First-principles data

r2SCAN+U gives MgNiO9Ti3Zn (P3, no. 143) (at 600 K) a grain-interior phonon thermal conductivity parallel to a at 100 nm grain size of 2.9 W m⁻¹ K⁻¹, a b-axis lattice thermal conductivity of a single 100 nm grain of 2.9 W m⁻¹ K⁻¹ and an intragranular κ_lat along the c axis (grain size 100 nm) of 2.6 W m⁻¹ K⁻¹.

DFT-r2SCAN predicts that O5SrTi2 (C2, no. 5) has a maximum thickness-shear electromechanical coupling coefficient k² of 2.4 %, a largest effective e31 of a substrate-clamped film of 0.86 C/m² and a maximum harvesting FOM (e31,f)²/(ε_0ε_r) of 2.6 GPa.

HSE06 with spin–orbit coupling gives holes in NaSnP (P63mc) a Seebeck coefficient α for a doping density of 1e+18/cm³ at 300 K of 570 μV/K, a Seebeck coefficient α for a doping density of 1e+19/cm³ at 300 K of 372 μV/K, a Seebeck coefficient α for a doping density of 1e+20/cm³ at 300 K of 174 μV/K and a Seebeck coefficient α for a doping density of 1e+21/cm³ at 300 K of 30 μV/K.

DFT-HSE06 predicts that HgCdTe2 (P3m1) has an electronic dielectric constant of 8.95, a refractive index n of 2.99, a n_max − n_min of 0.050, a sub-bandgap reflectance of 0.249 and an αe of 24.1 Å³ per formula unit.

r2SCAN with spin–orbit coupling gives holes in ZnGaPS (R3m) a Seebeck coefficient α for a doping density of 1e+18/cm³ at 600 K of 599 μV/K, a Seebeck coefficient α for a doping density of 1e+19/cm³ at 600 K of 402 μV/K, a Seebeck coefficient α for a doping density of 1e+20/cm³ at 600 K of 217 μV/K and a Seebeck coefficient α for a doping density of 1e+21/cm³ at 600 K of 86 μV/K.

DFT-r2SCAN gives BaBi2Ga2O7 (C2, no. 5) a mean on-site interatomic force constant (IFC) for Ba of 81 N/m, a mean on-site interatomic force constant (IFC) for Bi of 301 N/m, a mean on-site interatomic force constant (IFC) for Ga of 373 N/m and a mean on-site interatomic force constant (IFC) for O of 201 N/m.

DFT-r2SCAN predicts that post-aragonite SrCO3 (Pmmn) (remark: without LO-TO splitting) has a highest Γ-point phonon frequency of 1483 cm^-1. As measured, SrCO3 (Pnma) has a highest zone-centre phonon of 1546 cm⁻¹ (298 K, Raman spectroscopy).

r2SCAN+rVV10 gives Cl3CsYb (Pm-3m, no. 221) a calculated electronic band gap of 1.0 eV.